Computed values

crystal & symmetry & theory & atomic volume [Å3/atom] & experiment \\
\hline
BaSrZr$_2$O$_6$ & Amm2, No. 38 & SCAN & 14.5 & - \\
La$_2$HfSn$_2$ & Immm, No. 71 & r2SCAN+D3(BJ)-ATM & 29.9 & - \\
HfGa2-type TiAl$_2$ & - & DFT (PBEsol) & 15.5 & TiAl2 (Cmmm): volume 16.09 Å³/atom (diffraction) \\
BaPb$_3$ & Pm$\bar{3}$m, No. 221 & PET-OMAD-S (machine-learned potential) & 32.0 & - \\